Calculated properties

At the DFT-HSE06 level, monoclinic LiHCO<sub>3</sub> (space group Cc, no. 9) shows a calculated band gap of 7.67 eV. According to DFT-r2SCAN, MgCuAu8 (space group P4/m) has a calculated band gap of 0.00 eV. Experiment gives CoFeCrGe (F-43m) a saturation moment per atom of 0.75 μB (polycrystal, 5 K, M(H) in a PPMS). According to DFT-r2SCAN, tetragonal CoFeCrGe (space group I-4m2, no. 119) has a net magnetic moment of 0.00 μB per atom. According to DFT-r2SCAN, orthorhombic Ti<sub>4</sub>B<sub>5</sub>O (space group Cmcm, no. 63) has a density of 4.77 g/cm³, an energy above competing phases of 12 meV/atom, a cohesive energy of 6.66 eV/atom and a states at Fermi level of 0.22 per eV per atom. According to DFT-r2SCAN, rhombohedral MoBa<sub>3</sub>O<sub>6</sub> (space group R-3, no. 148) has a volume of 18.4 Å³ per atom. According to rev-vdW-DF2, triclinic SbAsF<sub>8</sub> (space group P1, no. 1) has a density of 3.55 g/cm³. According to DFT-r2SCAN, CuF4 (space group Cmce) has a formation energy of -1.18 eV per atom. According to r2SCANh, Th3PaO8 (space group Cmmm) has a net magnetic moment of 0.00 μB per atom. At the r2SCAN+rVV10 level, MgInI4 (space group P222) shows a density of 4.17 g/cm³ and a cohesive energy of 2.55 eV/atom. At the r2SCAN+U level, Li5Fe3Si2O10 (space group P-1) shows a calculated band gap of 1.29 eV. At the DFT-PBE level, ScTi2Nb (space group Fm-3m) shows a volume of 18.8 Å³ per atom. At the DFT-r2SCAN level, rhombohedral ZrScAsTe (space group R3m, no. 160) shows a density of 6.26 g/cm³, a cohesive energy of 5.09 eV/atom and a states at Fermi level of 0.06 per eV per atom. At the r2SCAN+rVV10 level, Tl2AgBSe4 (space group P-1) shows a volume of 25.4 Å³ per atom. At the DFT-HSE06 level, hexagonal BeTm<sub>4</sub>S<sub>7</sub> (space group P6<sub>3</sub>, no. 173) (remark: 4f moments left out) shows a net magnetic moment of 0.00 μB per atom. According to DFT-r2SCAN, TaNb4SiB2 (space group I4/mcm) has a density of 8.83 g/cm³, an energy above competing phases of 1 meV/atom, a cohesive energy of 7.07 eV/atom and a states at Fermi level of 0.39 per eV per atom. According to DFT-r2SCAN, 2H-NbLiSe<sub>2</sub> (space group P6<sub>3</sub>/mmc, no. 194) has a density of 5.87 g/cm³ and a cohesive energy of 4.51 eV/atom.